CoPtGeSi (space group Pmn2$_{1}$)
functional: MACE-MPA-0 (machine-learned potential)
formation energy: -0.47 eV atom⁻¹

TaNbRu$_{6}$ (space group C2/m), neutral Ru vacancy (next to 1 Nb, 8 Ru and 3 Ta), 32-atom supercell, referenced to the pure elements
functional: LDA
energy of formation: 2.52 eV

(1 0 0) PtNi$_{3}$ surface (space group C2/m), 12.7 Å thick
functional: PBE
E$_{vac}$ − E$_{F}$: 5.20 eV

(1 1 0) InLiO surface (space group P4/mmm), 4.1 Å thick
functional: LDA
E$_{vac}$ − E$_{F}$: 4.04 eV

(11$\bar{2}$0) VNbN$_{2}$ surface (space group P3m1), 6.2 Å thick
functional: PBE
remark: doubtful
mean density of states in a window of roughly ±0.2 eV centred on E$_{F}$: 0.391 states/eV per atom

niobium monoxide (NbO) (space group Pm$\bar{3}$m), (1 1 0) facet, 7.9 Å thick
functional: PBE
E$_{vac}$ − E$_{F}$: 3.28 eV

In2NCl (space group Pmn21), sheet, 1 layer
functional: PBE+D3(BJ)
cleaving energy: 0.34 J/m2

(10$\bar{1}$0) h-magnesium oxide surface (space group P6$_{3}$/mmc), 15.2 Å thick
functional: rSCAN
conduction band minimum below the vacuum level: 1.96 eV
expt.: MgO (rocksalt, Fm-3m): electron affinity = 0.85 eV (300 K)

(0001) hcp rhodium surface (space group P6$_{3}$/mmc), 4.4 Å thick
functional: revPBE
E$_{vac}$ − E$_{F}$: 4.83 eV
expt.: Rh (Fm-3m): work function = 4.98 eV (thermionic)

(1 0 0) Ru$_{3}$Ga surface (space group I4/mmm), 3.7 Å thick
functional: PBEsol
surface formation energy: 2.42 J/m2

RuCuAl$_{4}$ (space group I422), neutral Cu vacancy, 24-atom supercell, referenced to the pure elements
functional: PBEsol
energy of formation: 1.17 eV

(0 1 0) InGaAs$_{2}$ surface (space group Cm), 8.3 Å thick
functional: PBE
conduction band minimum below the vacuum level: 3.74 eV

NbTi$_{3}$C$_{4}$ (space group Pmmm), substitutional N impurity at the C site (site 3 of 3), 1 of 16 replaced
functional: PBEsol
mean density of states in a window of roughly ±0.4 eV centred on E$_{F}$: 0.275 states/eV per atom

Ga4Sb3Bi (space group Pmm2)
functional: PBEsol
formation energy: -0.07 eV atom⁻¹

In$_{4}$PAs$_{2}$Sb (space group Pm), neutral Sb-on-In antisite (next to 1 As, 1 P and 2 Sb), 32-atom supercell, referenced to the pure elements
functional: PBEsol
remark: doubtful
energy of formation: 1.43 eV

CsTiBr$_{3}$ (space group P6$_{3}$/mmc)
functional: PBE
mean atomic volume: 33.2 Å3/atom
expt.: volume = 32.27 Å³/atom (diffraction)

(11$\bar{2}$0) BeGeAs$_{2}$ surface (space group R3m), 7.6 Å thick
functional: r2SCAN
conduction band minimum below the vacuum level: 4.78 eV

Pb3GeI8, sheet
functional: PBE
E$_{vac}$ − E$_{VBM}$: 6.27 eV

C15 HfMo$_{2}$, substitutional Zr impurity at the Hf site, 1 of 8 replaced
functional: r2SCAN
mean density of states in a window of roughly ±0.4 eV centred on E$_{F}$: 0.518 states/eV per atom

MgZnGeO$_{4}$ (space group Imma), neutral H at an interstitial site, supercell of 28 atoms
functional: PBEsol
maximum host-atom displacement: 0.375 Å

(1 0 1) LaRu$_{2}$P$_{2}$ surface (space group I4/mmm), 3.8 Å thick
functional: LDA
remark: doubtful: it includes the strain energy of another functional's geometry
surface formation energy: 1.93 J/m2

(11$\bar{2}$0) NaScSTe surface (space group R3m), 6.0 Å thick
functional: MS2
E$_{vac}$ − E$_{VBM}$: 4.78 eV

TaNbO$_{5}$ (space group P2/m)
functional: HSE06
computed width of the largest electronic gap close to E$_{F}$: 4.249 eV
computed occupied-unoccupied gap: 4.249 eV

Ag2NiSn (space group P4/nmm), (100) surface, 4.2 Å film
functional: PBEsol
E$_{vac}$ − E$_{F}$: 4.33 eV

titanium monoselenide (TiSe) (space group Pnma), (1 0 0) facet, 12.8 Å thick
functional: PBEsol
remark: doubtful: the cells may differ in a second way, such as a distortion that only some of them made, so their differences needn't come from the stated change
mean density of states in a window of roughly ±0.2 eV centred on E$_{F}$: 0.961 states/eV per atom

trigonal iridium ditelluride
functional: PBE+D3(BJ)
mean density of states in a window of roughly ±0.4 eV centred on E$_{F}$: 0.530 states/eV per atom

zirconium diphosphide (ZrP$_{2}$) (space group Pnma), (0 1 0) facet, 7.0 Å thick
functional: optB88-vdW
E$_{vac}$ − E$_{F}$: 4.45 eV

Sr2Ni2SiGe (space group Pmm2), neutral Ge vacancy, 24-atom cell, from the pure elements
functional: PBE
remark: doubtful: it includes the strain energy of another functional's geometry
energy of formation: 1.86 eV

ferroelectric LiNbO3 (space group R3c), (11-20) surface, 5.1 Å film
functional: PBEsol
conduction band minimum below the vacuum level: 3.25 eV
expt.: LiNbO3 (R3c): electron affinity = 1.5 eV

SnSi$_{3}$O$_{8}$ (space group C2), substitutional In impurity at the Si site (site 1 of 2), 1 of 6 replaced
functional: PBEsol
net magnetic moment of the simulation cell (spin only): 1 μ_B
max. atomic spin moment m$_{s}$: 0.134 μ_B

ZnCdNi4O8 (space group F-43m)
functional: r2SCAN
mean density of states in a window of roughly ±0.4 eV centred on E$_{F}$: 0.434 states/eV per atom
spin polarization ratio near the Fermi energy: 99.96 %
max. atomic spin moment m$_{s}$: 0.942 μ_B

(1 0 0) Ga$_{3}$NAs$_{2}$ surface (space group Imm2), 7.6 Å thick
functional: PBEsol+D3(BJ)
E$_{vac}$ − E$_{VBM}$: 5.25 eV